calcium hafnium nitride CaHfN2 (space group R-3m, rhombohedral)
functional: PBE
density: 7.77 g/cm³
energy above competing phases: -219 meV/atom
cohesive energy: 6.27 eV/atom

radium praseodymium tungsten oxide RaPr2W2O10 (space group Ccce, orthorhombic)
functional: r2SCAN
formation energy: -2.99 eV/atom

Ba2P7Br (space group P21/m)
functional: r2SCAN
magnetic moment: 0.00 μB/atom

La4Te3I (space group C2/m)
functional: r2SCAN
largest atomic moment: 0.22 μB
magnetisation: 0.00 T
size of the spin polarisation at Fermi level: 0.0 %
lead of parallel spins over the best other order: -3 meV per magnetic atom

sodium iron oxide Na4FeO3 (space group Cmc2_1, orthorhombic)
functional: r2SCAN
volume: 15.9 Å³/atom
expt.: Na4FeO3 (Cc): volume = 14.99 Å³/atom (diffraction)

bismuth thorium uranium nitride BiThUN2 (space group P4/nmm, tetragonal)
functional: r2SCAN
formation energy: -1.55 eV/atom

KLaSe2 (space group R-3m)
functional: r2SCAN+rVV10
calculated least direct gap: 2.92 eV

LaCuSiS4 (space group Ama2, orthorhombic)
functional: HSE06
calculated least direct gap: 2.73 eV

actinium manganese palladium oxide Ac2MnPdO6 (space group C2/m, monoclinic)
functional: r2SCAN+U
remark: the magnetic order is undecided
magnetic moment: 0.00 μB/atom

La2ZnO4 (space group I4/mmm)
functional: HSE06
formation energy: -2.87 eV/atom

SrWTeO6 (space group P-42_1m, tetragonal)
functional: r2SCAN
density: 5.94 g/cm³
energy above competing phases: 115 meV/atom
cohesive energy: 5.39 eV/atom

lithium silver iridium fluoride LiAg2IrF6 (space group R-3, rhombohedral), gap: HSE06, wavelength: 589, thickness: 500
functional: r2SCAN with independent particles and HSE06's gap, at long wavelengths
long-wave refractive index by independent particles: 1.74
long-wave birefringence by independent particles: 0.006

potassium chromium fluoride K3Cr4F12 (space group Amm2, orthorhombic)
functional: r2SCAN+U
density: 3.38 g/cm³
states at Fermi level: 0.091 per eV per atom

barium cobalt oxide Ba2CoO4 (space group P2_1/c, monoclinic)
functional: PBE0
formation energy: -2.15 eV/atom

ordered Cs0.4Li0.6I (space group C2/m, monoclinic)
functional: r2SCAN+rVV10
formation energy: -1.54 eV/atom

hafnium iridium carbide Hf5Ir3C (space group P6_3/mcm, hexagonal)
functional: r2SCAN
volume: 17.0 Å³/atom